According to vdW-DF2, chalcostibite CuSbS2 (space group Pnma) has a calculated band gap of 0.6 eV. Measurements on it find a band gap of 1.5 eV (direct, p-type).

According to DFT (LDA), rocksalt SnTe (space group #225) has a TO phonon at Γ of 34.1 cm⁻¹. In the lab, SnTe (Fm-3m) shows a zone-centre TO phonon of 3.2 meV, or 25.8 cm⁻¹ (rock salt, 4 K).

According to DFT (PBEsol), CuP2 (space group P21/c) has a calculated least direct gap of 0.79 eV.

According to r2SCAN+D4, bismuthinite (Bi<sub>2</sub>S<sub>3</sub>) (space group #62) has an elastic constant C33 of 65.6 GPa, an elastic constant C44 of 32.6 GPa and an elastic constant C66 of 5.5 GPa.

At the HSE06+D3 level, alpha-GdC<sub>2</sub> shows a volume of 14 Å³ per atom.

According to DFT (PBEsol), CuBaSeF (space group #129) has a lattice constant a of 4.168 Å and a lattice constant c of 9.037 Å. As measured, CuBaSeF (P4/nmm) has a = 4.239, c = 9.122 Å.

According to BLYP, kyawthuite (BiSbO4) (space group C2/c) has a formation energy of -1.3 eV per atom.

According to DFT (PBE), K<sub>3</sub>B<sub>6</sub>O<sub>10</sub>Br (space group #160) has a lattice constant a of 10.201 Å and a lattice constant c of 9.063 Å. In the lab, it shows a = 10.115, c = 8.859 Å (single crystal).

According to r2SCAN+D3, wolframite-type WMgO<sub>4</sub> has a formation energy of -2.7 eV per atom. Experiment gives WMgO4 (P2/c) a formation enthalpy of -1516 kJ/mol, or -2.619 eV/atom (298 K).

At the r2SCANh level, EuSe<sub>2</sub> (space group #140) shows a spin moment of Eu of 6.90 μB.

At the revPBE level, ZnCo2O4 (space group Fd-3m) shows a highest phonon at Γ with LO-TO splitting of 659 cm⁻¹.

According to DFT (LDA), Ga<sub>2</sub>BaGe<sub>2</sub>O<sub>8</sub> (space group #14) has a volume of 15 Å³ per atom. In the lab, Ga2BaGe2O8 (P21/c) shows a volume of 15.61 Å³/atom (diffraction).

At the DFT (PBE) level, Heusler FeCo<sub>2</sub>Si shows a lattice constant a of 5.625 Å. As measured, it has a = 5.64 Å (298 K).

At the revTPSS level, BiVO<sub>8</sub>Se<sub>2</sub> (space group #14) shows a volume of 14 Å³ per atom. Experiment gives it a volume of 13.71 Å³/atom (293 K, diffraction).

At the revPBE+D3 level, CaRbF<sub>3</sub> (space group #221) shows a lattice constant a of 4.518 Å. Measurements on CaRbF3 (Pm-3m) find a = 4.452 Å (cubic perovskite, X-ray powder diffraction).

At the PET-MAD (a learned potential that was trained on r2SCAN), at its own relaxed structure and not DFT's level, HgCl<sub>2</sub> (space group #62) shows a volume of 29 Å³ per atom. In the lab, it shows a volume of 27.37 Å³/atom (diffraction).